* ZnGdPO in R-3m: Boltzmann equation in r²SCAN κL anisotropy (max/min) at room temperature from the r²SCAN phonon BTE 1.97, mean phonon Γ/ω (r2SCAN, 300 K) 1.8 %
* Cu2TlSbS4 in C222: Boltzmann equation in r²SCAN (remark: without scattering by electrons) κL anisotropy (max/min) at room temperature from the r²SCAN phonon BTE 4.52, lowest directional κL at room temperature (r2SCAN, phonon BTE) 0.22 W m-1 K-1, lattice thermal conductivity (κxx + κyy + κzz)/3 at room temperature in r2SCAN 0.70 W m-1 K-1
* Sc2IrO6 (scandium iridium oxide) in P42/mnm: Boltzmann equation in r²SCAN (remark: without scattering by spins) κL anisotropy (max/min) at room temperature from the r²SCAN phonon BTE 1.06, lowest directional κL at room temperature (r2SCAN, phonon BTE) 13.25 W m-1 K-1, Tr(κL)/3 at room temperature from DFT (r2SCAN) and the Boltzmann transport equation 13.52 W m-1 K-1, average lattice thermal conductivity at room temperature for a grain size of 20 nm (r2SCAN) 4.4 W m-1 K-1
* Ba2AuP in Cmcm: Boltzmann equation in r²SCAN+rVV10 (remark: without scattering by electrons) κL anisotropy (max/min) at room temperature from the r²SCAN phonon BTE 3.86, lowest directional κL at room temperature (r2SCAN, phonon BTE) 0.60 W m-1 K-1, Tr(κL)/3 at room temperature from DFT (r2SCAN) and the Boltzmann transport equation 1.65 W m-1 K-1
* Al2CS in I-42d: Boltzmann equation in r²SCAN κL anisotropy (max/min) at room temperature from the r²SCAN phonon BTE 1.12, lowest directional κL at room temperature (r2SCAN, phonon BTE) 62.20 W m-1 K-1, mean phonon Γ/ω (r2SCAN, 300 K) 0.3 %, Tr(κL)/3 at room temperature from DFT (r2SCAN) and the Boltzmann transport equation 64.62 W m-1 K-1
* SnGeTe2 in P2/m: Boltzmann equation in r²SCAN+rVV10 (remark: without scattering by electrons) κL anisotropy (max/min) at room temperature from the r²SCAN phonon BTE 6.14, lowest directional κL at room temperature (r2SCAN, phonon BTE) 0.73 W m-1 K-1, Tr(κL)/3 at room temperature from DFT (r2SCAN) and the Boltzmann transport equation 2.80 W m-1 K-1
* CoBO3 in Ama2: Boltzmann equation in r²SCAN (remark: without scattering by spins) κL anisotropy (max/min) at room temperature from the r²SCAN phonon BTE 2.79, r2SCAN phonon thermal conductivity κph in the direction of poorest heat conduction at room temperature 16.8 W m-1 K-1, Tr(κL)/3 at room temperature from DFT (r2SCAN) and the Boltzmann transport equation 28.67 W m-1 K-1
* LuBeCrO4 (lutetium beryllium chromium oxide) in Pnma: Boltzmann equation in r²SCAN (remark: without scattering by spins) κL anisotropy (max/min) at room temperature from the r²SCAN phonon BTE 2.77, r2SCAN phonon thermal conductivity κph in the direction of poorest heat conduction at room temperature 4.40 W m-1 K-1, Tr(κL)/3 at room temperature from DFT (r2SCAN) and the Boltzmann transport equation 7.83 W m-1 K-1
* SnZnCu2Te2Se2 in C2: Boltzmann equation in r²SCAN+rVV10 (remark: without scattering by electrons) κL anisotropy (max/min) at room temperature from the r²SCAN phonon BTE 1.11, lowest directional κL at room temperature (r2SCAN, phonon BTE) 6.50 W m-1 K-1, direction-averaged lattice thermal conductivity κL at room temperature from dispersion-corrected r2SCAN 6.95 W m-1 K-1
* PbZnO2 (lead zinc oxide) in Ima2: Boltzmann equation in r²SCAN κL anisotropy (max/min) at room temperature from the r²SCAN phonon BTE 1.35, lowest directional κL at room temperature (r2SCAN, phonon BTE) 1.70 W m-1 K-1, mean phonon Γ/ω (r2SCAN, 300 K) 6.7 %, Tr(κL)/3 at room temperature from DFT (r2SCAN) and the Boltzmann transport equation 1.97 W m-1 K-1
* La6IrO12 (lanthanum iridium oxide) in R-3: Boltzmann equation in r²SCAN (remark: without scattering by spins) κL anisotropy (max/min) at room temperature from the r²SCAN phonon BTE 1.26, lowest directional κL at room temperature (r2SCAN, phonon BTE) 3.71 W m-1 K-1, lattice thermal conductivity (κxx + κyy + κzz)/3 at room temperature in r2SCAN 4 W m-1 K-1
* Gd3GaO6 (gadolinium gallium oxide) in Cmc21: Boltzmann equation in r²SCAN (remark: without scattering by spins) κL anisotropy (max/min) at room temperature from the r²SCAN phonon BTE 1.52, lowest directional κL at room temperature (r2SCAN, phonon BTE) 4.05 W m-1 K-1, Tr(κL)/3 at room temperature from DFT (r2SCAN) and the Boltzmann transport equation 5.01 W m-1 K-1; vs measured: thermal conductivity 3.2 W/(m K) (polycrystal, 98% dense, 295 K, laser flash)
* InKSb3P in Pnma: Boltzmann equation in r²SCAN (remark: without scattering by electrons) κL anisotropy (max/min) at room temperature from the r²SCAN phonon BTE 5.37, lowest directional κL at room temperature (r2SCAN, phonon BTE) 0.54 W m-1 K-1, Tr(κL)/3 at room temperature from DFT (r2SCAN) and the Boltzmann transport equation 1.39 W m-1 K-1
* ThIrSb (thorium iridium antimonide) in P63mc: Boltzmann equation in r²SCAN (remark: without scattering by electrons; metallic, and in good metals electrons carry most of the heat; the lattice part leaves out scattering by electrons, so may be too high) κL anisotropy (max/min) at room temperature from the r²SCAN phonon BTE 1.35, lowest directional κL at room temperature (r2SCAN, phonon BTE) 1.21 W m-1 K-1, Tr(κL)/3 at room temperature from DFT (r2SCAN) and the Boltzmann transport equation 1.35 W m-1 K-1
* ordered CuIn0.5Al0.5Se2 in I-4: Boltzmann equation in r²SCAN κL anisotropy (max/min) at room temperature from the r²SCAN phonon BTE 1.04, lowest directional κL at room temperature (r2SCAN, phonon BTE) 5.07 W m-1 K-1, mean phonon Γ/ω (r2SCAN, 300 K) 2.4 %, Tr(κL)/3 at room temperature from DFT (r2SCAN) and the Boltzmann transport equation 5.14 W m-1 K-1
* ordered Zr0.5Ti0.5RuRhAl in R-3m: Boltzmann equation in r²SCAN (remark: without scattering by electrons; metallic, and in good metals electrons carry most of the heat; the lattice part leaves out scattering by electrons, so may be too high) κL anisotropy (max/min) at room temperature from the r²SCAN phonon BTE 1.01, lowest directional κL at room temperature (r2SCAN, phonon BTE) 18.75 W m-1 K-1, lattice thermal conductivity (κxx + κyy + κzz)/3 at room temperature in r2SCAN 18.8 W m-1 K-1
* LiLu2AgMg8S12 in C2, temperature: 300: Boltzmann equation in r²SCAN κL anisotropy (max/min) at room temperature from the r²SCAN phonon BTE 1.10, mean phonon Γ/ω (r2SCAN, 300 K) 3.9 %
* Gd5Y3O12 in I212121: Boltzmann equation in r²SCAN (remark: without scattering by spins) κL anisotropy (max/min) at room temperature from the r²SCAN phonon BTE 1.04, r2SCAN phonon thermal conductivity κph in the direction of poorest heat conduction at room temperature 9.50 W m-1 K-1, Tr(κL)/3 at room temperature from DFT (r2SCAN) and the Boltzmann transport equation 9.76 W m-1 K-1
* ordered Mg0.75Cd0.25Se in P-43m: Boltzmann equation in r²SCAN+rVV10 κL anisotropy (max/min) at room temperature from the r²SCAN phonon BTE 1.00, lowest directional κL at room temperature (r2SCAN, phonon BTE) 8.50 W m-1 K-1, mean relative phonon linewidth at room temperature (dispersion-corrected r2SCAN) 0.8 %, Tr(κL)/3 at room temperature from DFT (r2SCAN) and the Boltzmann transport equation 8.50 W m-1 K-1
* MgZn2Se3 (magnesium zinc selenide) in Cc: Boltzmann equation in r²SCAN κL anisotropy (max/min) at room temperature from the r²SCAN phonon BTE 1.15, lowest directional κL at room temperature (r2SCAN, phonon BTE) 10.68 W m-1 K-1, average frequency-normalised phonon linewidth at room temperature (Boltzmann transport, r2SCAN) 0.85 %, lattice thermal conductivity (κxx + κyy + κzz)/3 at room temperature in r2SCAN 11.4 W m-1 K-1; vs measured: MgZn2Se3 (alloy, P63mc): thermal conductivity 2.287 W/(m K) (295 K, photopyroelectric calorimetry)
* TiGe7O16 in P-4: Boltzmann equation in r²SCAN κL anisotropy (max/min) at room temperature from the r²SCAN phonon BTE 2.15, r2SCAN phonon thermal conductivity κph in the direction of poorest heat conduction at room temperature 3.40 W m-1 K-1, average frequency-normalised phonon linewidth at room temperature (Boltzmann transport, r2SCAN) 2.20 %, Tr(κL)/3 at room temperature from DFT (r2SCAN) and the Boltzmann transport equation 5.98 W m-1 K-1
* Th3As4 in Pnma: Boltzmann equation in r²SCAN (remark: without scattering by electrons; metallic, and in good metals electrons carry most of the heat; the lattice part leaves out scattering by electrons, so may be too high) κL anisotropy (max/min) at room temperature from the r²SCAN phonon BTE 2.07, lowest directional κL at room temperature (r2SCAN, phonon BTE) 1.13 W m-1 K-1, Tr(κL)/3 at room temperature from DFT (r2SCAN) and the Boltzmann transport equation 1.54 W m-1 K-1; vs measured: Th3As4 (I-43d): thermal conductivity 5.44 W/(m K)
* LaY3Rh3PtSbTe3 in P63mc: Boltzmann equation in r²SCAN+rVV10 (remark: without scattering by electrons; metallic, and in good metals electrons carry most of the heat; the lattice part leaves out scattering by electrons, so may be too high) κL anisotropy (max/min) at room temperature from the r²SCAN phonon BTE 1.94, lowest directional κL at room temperature (r2SCAN, phonon BTE) 1.34 W m-1 K-1, Tr(κL)/3 at room temperature from DFT (r2SCAN) and the Boltzmann transport equation 2.18 W m-1 K-1
* M-NbGdO4: Boltzmann equation in r²SCAN (remark: without scattering by spins) κL anisotropy (max/min) at room temperature from the r²SCAN phonon BTE 1.34, lowest directional κL at room temperature (r2SCAN, phonon BTE) 3.85 W m-1 K-1, Tr(κL)/3 at room temperature from DFT (r2SCAN) and the Boltzmann transport equation 4.63 W m-1 K-1
* ZnCo2Se4 (zinc cobalt selenide) in C2/m: Boltzmann equation in r²SCAN+rVV10 (remark: without scattering by electrons) κL anisotropy (max/min) at room temperature from the r²SCAN phonon BTE 2.93, lowest directional κL at room temperature (r2SCAN, phonon BTE) 1.03 W m-1 K-1, Tr(κL)/3 at room temperature from DFT (r2SCAN) and the Boltzmann transport equation 2.06 W m-1 K-1
* CeCmO4 in P21/m: Boltzmann equation in r²SCAN (remark: without scattering by electrons or spins) κL anisotropy (max/min) at room temperature from the r²SCAN phonon BTE 1.75, lowest directional κL at room temperature (r2SCAN, phonon BTE) 2.22 W m-1 K-1, lattice thermal conductivity (κxx + κyy + κzz)/3 at room temperature in r2SCAN 2.9 W m-1 K-1
* ordered MgTe0.8S0.2 in I-4m2: Boltzmann equation in r²SCAN+rVV10 κL anisotropy (max/min) at room temperature from the r²SCAN phonon BTE 1.54, lowest directional κL at room temperature (r2SCAN, phonon BTE) 5.59 W m-1 K-1, mean relative phonon linewidth at room temperature (dispersion-corrected r2SCAN) 0.9 %, Tr(κL)/3 at room temperature from DFT (r2SCAN) and the Boltzmann transport equation 7.62 W m-1 K-1
* Ca3La7Ce3N13 (calcium lanthanum cerium nitride) in Cm: Boltzmann equation in r²SCAN κL anisotropy (max/min) at room temperature from the r²SCAN phonon BTE 1.64, lowest directional κL at room temperature (r2SCAN, phonon BTE) 1.58 W m-1 K-1, average frequency-normalised phonon linewidth at room temperature (Boltzmann transport, r2SCAN) 7.05 %, Tr(κL)/3 at room temperature from DFT (r2SCAN) and the Boltzmann transport equation 1.98 W m-1 K-1
* CaPb4Se5 (calcium lead selenide) in P4/nmm: Boltzmann equation in r²SCAN+rVV10 κL anisotropy (max/min) at room temperature from the r²SCAN phonon BTE 1.79, lowest directional κL at room temperature (r2SCAN, phonon BTE) 0.95 W m-1 K-1, average frequency-normalised phonon linewidth at room temperature (Boltzmann transport, r2SCAN) 6.31 %, Tr(κL)/3 at room temperature from DFT (r2SCAN) and the Boltzmann transport equation 1.46 W m-1 K-1
* ordered Cu2Cd0.5Zn0.5O4 in F-43m: Boltzmann equation in r²SCAN (remark: without scattering by spins) κL anisotropy (max/min) at room temperature from the r²SCAN phonon BTE 1.00, lowest directional κL at room temperature (r2SCAN, phonon BTE) 11.50 W m-1 K-1, Tr(κL)/3 at room temperature from DFT (r2SCAN) and the Boltzmann transport equation 11.50 W m-1 K-1
* GdLuO3 (gadolinium lutetium oxide) in C2: Boltzmann equation in r²SCAN (remark: without scattering by spins) κL anisotropy (max/min) at room temperature from the r²SCAN phonon BTE 1.10, lowest directional κL at room temperature (r2SCAN, phonon BTE) 9.38 W m-1 K-1, lattice thermal conductivity (κxx + κyy + κzz)/3 at room temperature in r2SCAN 9.7 W m-1 K-1
* Sn2GeTe3 in P31: Boltzmann equation in r²SCAN κL anisotropy (max/min) at room temperature from the r²SCAN phonon BTE 1.56, lowest directional κL at room temperature (r2SCAN, phonon BTE) 0.83 W m-1 K-1, average frequency-normalised phonon linewidth at room temperature (Boltzmann transport, r2SCAN) 2.65 %, Tr(κL)/3 at room temperature from DFT (r2SCAN) and the Boltzmann transport equation 1.14 W m-1 K-1